Computed values

compound; space group; system; functional; remark; result; measured
tetragonal ZrTiO4; P-4m2; same cell size and shape as HfZrO4; r2SCAN meta-GGA; -; computed bandgap 2.4 eV; unstrained ZrTiO4 (alloy, Pbcn): band gap 3.65 eV (diffuse reflectance at room temperature)
hexagonal PtRu9; P-6m2; P = 3 GPa; r2SCAN meta-GGA; -; density of electronic states g(E) within roughly 0.2 eV on either side of the Fermi level 0.834 states/eV per atom; -
orthorhombic Ti2ZrPb3O9; Pmm2; +1% (001) biaxial strain, out-of-plane dimension fixed; DFT (PBEsol); doubtful; directionally averaged hole effective mass (harmonic mean) 0.528 m_e; -
rhombohedral Hf2SrBaO6; R3m; -; DFT (PBE); -; electron effective mass m* 0.47 m_e; -
AgInAsCl; I212121; +2% biaxial strain in the (001) plane; DFT (PBE); doubtful: the gap is so narrow that the bands may be inverted; directionally averaged hole effective mass (harmonic mean) 0.483 m_e; -
monoclinic Zn3Sn2SeTe4; Cm; -; PET-MAD-S 1.6 (machine-learned potential); -; lowest q = 0 optical phonon frequency ν_opt (minus sign if imaginary) 20.96 cm^-1; -
Mo3ReS7Te; P3m1; -; DFT-LDA; -; density of electronic states g(E) within roughly 0.4 eV on either side of the Fermi level 0.192 states/eV per atom; -
orthorhombic Ag5PS4I2; Amm2; -; r2SCAN+D3(BJ); -; volume per atom 24 A^3/atom; -
hexagonal zirconium(III) nitride (ZrN); P6_3/mmc; under biaxial strain of -1.5% in the (0001) plane; DFT-LDA; -; "density of electronic states g(E) within roughly 0.2 eV on either side of the Fermi level 0.270 states/eV per atom; E_strain 10.12 meV/atom; avg. in-plane stress (+ = tension) -9.507 GPa"; -
monoclinic Cd2TeSe; Cm; uniaxially strained by +3% along [010]; r2SCAN meta-GGA; -; computed bandgap 0.9 eV; -
GeBi2Te4; -; sheet, +2% uniaxial strain along the shortest lattice vector; r2SCAN meta-GGA; -; electron effective mass m* 0.11 m_e; -
tetragonal MgSn5O6; P4mm; under biaxial strain of +2.25% in the (001) plane; DFT-LDA; -; electron effective mass m* 0.31 m_e; -
hexagonal AlTi6Sb; P-6m2; P = 7.5 GPa; r2SCAN meta-GGA; -; "cell parameter a 5.706 Å; c 4.615 Å; crystallographic density D_x 5.562 g/cm3; average distance from each atom to its closest neighbor 2.832 Å; ⟨d⟩ from the Al site to its 12 NNs 2.840 Å"; -
monoclinic SiGe; Cm; P = 1.5 GPa; Tersoff (force field); -; lowest q = 0 optical phonon frequency ν_opt (minus sign if imaginary) 143.0 cm^-1; -
monoclinic Mg2GeO2Se2; Cm; -; vdW-DF-C09; -; directionally averaged hole effective mass (harmonic mean) 1.234 m_e; -
Au4In; P-6m2; -; PET-OMat-S (machine-learned potential); doubtful: it relaxed to a cell whose proportions differ from the given one's by over 8%; volume per atom 19 A^3/atom; -